DFT results

- TiZn2Sb in P4/mmm: PBEsol (remark: doubtful) Fermi velocity averaged over the Fermi surface 4.445 10⁵ m/s
- Ga<sub>6</sub>N<sub>2</sub>P<sub>3</sub>As in P3m1, No. 156: HISS cell volume per atom 17.2 Å3/atom
- Cu<sub>3</sub>HfS<sub>4</sub> in I-42m, No. 121, with the lattice vectors of TiCu<sub>3</sub>S<sub>4</sub>: r2SCAN+SOC density of states within about 0.2 eV of the Fermi energy 1.018 states/eV per atom
- InTe in P-3m1: rVV10 computed band gap 0.00 eV [experimental value: InTe (I4/mcm): band gap 0.22 eV (polycrystal, optical absorption)]
- chalcopyrite magnesium silicon arsenide, shear strain of +1.8% between the [001] and [100] directions: PBEsol strain-induced change in total energy 0.969 meV per atom, tangential stress 0.741 GPa
- CdHg2Zn2Se5 in R3m: HSE06 computed lowest direct band-gap energy E<sub>dir</sub> 0.760 eV
- YPd2Sn in Fm-3m, at 10 GPa: HSE06 computed band gap 0.00 eV [experimental value: YPd2Sn (Fm-3m) at ambient pressure: band gap 0 eV (a metal, no gap)]
- ZrCd<sub>3</sub> in P4/mmm, No. 123: HSE06 (remark: doubtful: it includes the strain energy of another functional's geometry) formation energy per atom -0.10 eV atom⁻¹
- Sn<sub>2</sub>TiZr<sub>5</sub> in I4/mmm, No. 139, shear strain of +3% between the [001] and [110] directions: HSE06 density of states within about 0.2 eV of the Fermi energy 0.816 states/eV per atom, strain-induced change in total energy 5.061 meV per atom, tangential stress 2.521 GPa
- SrGa4S7 in C2/c: PBEsol electron effective mass 0.29 mₑ
- Sn<sub>3</sub>SSe<sub>5</sub> in R3, No. 146: r2SCAN+D3(BJ) cell volume per atom 25.8 Å3/atom
- TaNb2W3 in P4/mmm: TPSS cell volume per atom 16.8 Å3/atom